Formula & Space group & Method & Remark & Result & measured \\
\hline
Ti2Tb2O5S2 & I4/mmm & hybrid DFT (HSE06) & 4f levels left out & theoretical minimum vertical gap between the valence and conduction bands 1.84 eV & - \\
CuLa2RbS6 & C2/m & hybrid DFT (HSE06) & - & theoretical minimum vertical gap between the valence and conduction bands 1.71 eV & - \\
BaAs2O6 & Fd-3m & DFT (r2SCAN) & - & net magnetization 0.00 μB/atom & - \\
GdCsTe4 & P4/nbm & DFT (r2SCAN) & - & E_f -1.12 eV atom⁻¹ & - \\
Cs2Co3F12 & C2/m & r2SCAN+U & - & atomic volume 16.8 Å3/atom & - \\
HfTlKO3 & P2_1/m & hybrid DFT (HSE06) & - & E_f -2.28 eV atom⁻¹ & - \\
AlFe3Co2O8 & R3m & r2SCAN+U & - & net magnetization 1.07 μB/atom & - \\
ZrCrP & P-62m & DFT (r2SCAN) & - & theoretical density 6.32 g/cm^3; energy relative to competing phases 73 meV atom⁻¹; cohesive energy 5.15 eV atom⁻¹; DOS at EF 0.41 per eV per atom & - \\
MgLaNaTeO6 & P2_1/m & DFT (r2SCAN) & - & net magnetization 0.00 μB/atom & - \\
Ba2EuSbO6 & I4/m & r2SCAN+rVV10 & - & atomic volume 15.2 Å3/atom & Ba2EuSbO6 (Fm-3m): volume 15.29 Å³/atom (diffraction) \\
Cu2TaPN4 & Pc & r2SCAN+rVV10 & - & E_f -0.51 eV atom⁻¹ & - \\
LiGaH4 & I41/a & DFT (r2SCAN) & - & theoretical density 2.28 g/cm^3; energy relative to competing phases 46 meV atom⁻¹; cohesive energy 2.41 eV atom⁻¹ & - \\
Rh2B & Pnma & DFT (r2SCAN) & - & theoretical density 10.45 g/cm^3; energy relative to competing phases 83 meV atom⁻¹; cohesive energy 5.92 eV atom⁻¹; DOS at EF 0.77 per eV per atom & - \\
RbSrF3 (rubidium strontium fluoride) & R3c & DFT (r2SCAN) & - & atomic volume 20.4 Å3/atom & - \\
AlMnBeO4 & P2_12_12_1 & r2SCAN+U & - & modulus of rigidity (G) 115 GPa; elastic modulus 290 GPa & - \\
VI2 (vanadium(II) iodide) & Fd-3m & r2SCAN+rVV10 & - & theoretical density 5.29 g/cm^3; energy relative to competing phases -162 meV atom⁻¹; cohesive energy 3.46 eV atom⁻¹ & VI2 (CdI2 type, P-3m1): density 5 g/cm³ (293 K, pyknometry); VI2 (P-3m1): cohesive energy 3.4 eV per atom (heats of formation) \\